## HfZrAsP (#187)
WC results
remark: doubtful: it includes the strain energy of another functional's geometry
heat of formation: -1.36 eV/atom

## InPb₂ (#139)
GGA-PBEsol results
bulk modulus K: 45 GPa

## C₄H₆O₂S₂ (#2), 6 GPa
rev-vdW-DF2 results
calculated minimum direct band gap: 2.351 eV

## Y₃CoZn₂ (#123), 1 GPa
WC results
spin polarization around the Fermi energy: -10.49 %
largest local spin magnetic moment μ_spin: 0.755 Bohr magnetons

## BaCa₂Zn₁₁ (#71)
HSE06 results
calculated energy gap: 0.00 eV

## Mo₂Pd₂GeSi (#26)
r²SCAN results
bulk modulus K: 216 GPa

## Li₂TeF₆ (#163)
WC results
remark: doubtful: it includes the strain energy of another functional's geometry
heat of formation: -2.37 eV/atom

## C₁₀H₂₄N₂NiO₆ (#5)
optB86b-vdW+U results
magnetic moment per atom: 0.05 μB/atom

## MnBi₂O₆ (#162)
GGA-PBEsol results
remark: not the ground state
electronic density of states near the Fermi level (within about 0.2 eV): 0.411 states/eV per atom
spin polarization around the Fermi energy: 10.19 %
Hill shear modulus: 57.91 GPa
Young's modulus (Voigt–Reuss–Hill average): 155.0 GPa
C11: 251.6 GPa
C12: 157.1 GPa

## SrBi₄O₆Br₂ (#139)
rVV10 results
bulk modulus K: 47 GPa

## LiIO3 (P63), +2% uniaxial strain along [0001], other dimensions held
GGA-PBEsol results
lowest zone-center optical phonon frequency (negative if imaginary): 104.0 cm⁻¹
mean high-frequency relative permittivity: 3.976
isotropically averaged refractive index n(λ → ∞): 1.994
birefringence n_∥ − n_⊥ relative to the optic axis: -0.128
expt.: unstrained LiIO3 (P63): electronic permittivity = 3.61 (in the basal plane, measured optical dielectric tensor); unstrained LiIO3 (hexagonal, P63): refractive index = 1.883 (at 633 nm); unstrained LiIO3 (α, P63): size of the birefringence = 0.15 (single crystal, approximate, no - ne)

## Ba₂In₅Al₃ (#115)
GGA-PBEsol results
average volume per atom: 26.6 A^3/atom

## TiNb₅C₃ (#146)
vdW-DF2 results
remark: doubtful: it includes the strain energy of another functional's geometry
heat of formation: -0.49 eV/atom

## N₂O (#62), applied [001]–[100] shear of +3.38%
rev-vdW-DF2 results
remark: doubtful: the differences between the cells may be largely numerical noise or rounding
effective mass of electrons: 1.87 m0

## SrAg₂ (#191)
GGA-PBEsol results
Debye temperature derived from elastic moduli: 188.9 K

## AgZrBi2Te4 (P2/m), at 2 GPa
GGA-PBEsol results
lattice parameter a: 8.145 angstrom
unit-cell edge length b: 3.714 angstrom
unit-cell parameter c: 7.374 angstrom
density ρ: 8.544 g/cm³
mean NN distance: 2.913 angstrom
mean distance between the zirconium site and the 6 closest atoms: 2.898 angstrom